DFT results

Q: What does DFT-PBE give for tetragonal CuSiP2 in I-42d, #122 ((001)-plane biaxial strain: +1.2%)?
A: The lattice strain perpendicular to the (001) planes is -1.462 %.

Q: What does DFT-PBEsol give for corundum-type In2S3?
A: The average volume per atom is 22 Å3/atom.
Measurements on it find a volume of 21.83 Å³/atom (diffraction).

Task: estimate the DFT-PBEsol result for PbHgTe2 in P3m1.
Answer: average volume per atom 40 Å3/atom

Task: estimate the DFT-PBEsol result for CdZnS2 in P63mc (+2% biaxial strain in the (10-10) plane, other dimensions held) (remark: doubtful).
Answer: direction-averaged optical dielectric constant 6.317 and static refractive index n(0) averaged over directions 2.513

Task: estimate the DFT-PBEsol result for hexagonal WMoSe2Te2 in P-6m2, #187.
Answer: theoretical band-gap energy 0.6 eV

Q: What does DFT-PBEsol give for trigonal Sb2PCl in P3m1, #156 (at a pressure of 6 GPa)?
A: The lattice constant a is 3.661 Å, the lattice parameter c is 22.98 Å, the calculated density is 5.789 g cm⁻³, the mean nearest-neighbour distance is 2.742 Å, the shortest P–X distance (X in the first shell) is 2.534 Å and the longest center-to-vertex distance in the P coordination polyhedron is 2.597 Å.

Task: estimate the DFT-PBEsol result for WMo2N3 in P-3m1 (+2% uniaxial strain along [0001]).
Answer: density of electronic states g(E) within roughly 0.4 eV on either side of the Fermi level 0.482 states/eV per atom, energy difference ΔE with respect to the unstrained lattice 7.781 meV per atom and uniaxial tensile stress (negative in compression) 12.57 GPa

Task: estimate the rVV10 result for monoclinic Ga2AlBN4 in Cm, #8 (at a pressure of 1.5 GPa).
Answer: conduction-band effective mass 0.29 m_0